Calculated properties

According to PBE, strontium selenogallate (SrGa₂Se₄) (space group P4/nbm) has a calculated minimum direct band gap of 1.75 eV. At the evGW0 from r2SCAN level, alpha-anhydrous magnesium sulfate shows an Eg^dir (evGW₀) of 10.19 eV. At the PBEsol, quasi-harmonic to first order level, YCuSi (space group P63/mmc) shows an axial thermal expansivity in the c direction at 300 K from DFT-PBEsol of 2.4 ×10⁻⁶ K⁻¹. According to r2SCAN+rVV10, Rb₂LuInBr₆ (space group P1) has a V/N of 35.6 A^3/atom. At the r2SCAN level, GdPt₄Tl (space group F4̄3m) shows a V/N of 18.6 A^3/atom. At the r2SCAN+rVV10 level, MgIn2Se4 (space group I-4) shows a mass density of 4.80 g/cm^3, an E_compound − E_competing phases of 11 meV atom⁻¹ and a cohesive energy per atom of 3.47 eV per atom. At the PET-MAD, harmonic (on a structure that the potential relaxed and DFT didn't) level, Mg₃Zr₂N₄ (space group R3̄m) shows a lowest Γ-point optical phonon frequency from a machine-learned potential (negative if imaginary) of -82 1/cm, a ML-potential frequency of the top Gamma-point phonon excluding the LO shift of 744 1/cm, a phonon ω_min over cell-doubling q (ML potential, < 0 if imaginary) of -84 1/cm, an imaginary soft-mode frequency from an ML potential (most negative value, 0 if none) of -84 1/cm and an upper limit of the phonon spectrum predicted by an ML potential of 744 1/cm. At the r2SCAN+rVV10 level, KSb (space group P2₁/c) shows a magnetic moment per atom of 0.00 Bohr magnetons per atom. At the PBE level, Gd₃MoO₆ (space group R3̄) shows a V/N of 14.8 A^3/atom. According to PET-MAD corrected by r2SCAN, by classical dynamics, ThTiO₄ (space group I4₁/amd) (temperature: 1200) has an average coefficient of linear thermal expansion between 300 K and 1200 K from MD simulations using a DFT-corrected machine-learning potential of 4.3 ×10⁻⁶ K⁻¹. According to r2SCAN+U, lanthanum iron oxide (LaFeO₃) (space group P31c) has an elastic shear modulus of 61.9 GPa and a Young's modulus of elasticity of 155 GPa. Experiment gives LaFeO3 (Pnma) a Young's modulus of 213 GPa (ceramic). According to PBE, EuIrBi (space group Pnma) has a mass density of 12.63 g/cm^3, an E_compound − E_competing phases of 133 meV atom⁻¹, a cohesive energy per atom of 4.39 eV per atom and a density of states at the Fermi level of 1.13 per eV per atom. According to r2SCAN, Li₂La₂Ti₃O₁₀ (space group I4/mmm) has a mass density of 5.06 g/cm^3, an E_compound − E_competing phases of 15 meV atom⁻¹ and a cohesive energy per atom of 6.50 eV per atom. At the r2SCAN level, Nb2PdB6 (space group P6/mmm) shows a magnetic moment per atom of 0.00 Bohr magnetons per atom. According to PBE, Sr₂LaVO₆ (space group Cmc2₁) has a formation energy per atom of -3.01 eV per atom. At the r2SCAN level, CrZrS2 (space group P-3m1) shows a formation energy per atom of -1.32 eV per atom. At the r2SCAN level, WB6 (space group Pm-3m) shows a magnetic moment per atom of 0.50 Bohr magnetons per atom. At the PBE level, Tm4NiGe3 (space group Cm) (remark: 4f moments left out) shows a magnetic moment per atom of 0.00 Bohr magnetons per atom. At the DD-r2SCANH level, β-trilithium vanadate shows a calculated band-gap energy of 7.57 eV. Experimentally, Li3VO4 (Pmn21) has an optical gap of 3.87 eV (single crystal, UV-visible transmission edge). At the r2SCAN level, CaMgSi₂N₄ (space group Pc) shows a calculated band-gap energy of 3.96 eV. At the PBE+U linear response, Monte Carlo level, Li₃CrH₂O₂ (space group I4/mmm) (transition: Néel) shows a Néel temperature from linear-response theory of 207 K. According to r2SCAN, Rb₃Pd₂H₃ (space group I4/mmm) has a V/N of 22.9 A^3/atom. According to r2SCAN, CsFe₂O₄ (space group P6₃22) has a magnetic moment per atom of 0.00 Bohr magnetons per atom. According to r2SCAN, MoN (space group P-6m2) has a magnetic moment per atom of 0.00 Bohr magnetons per atom.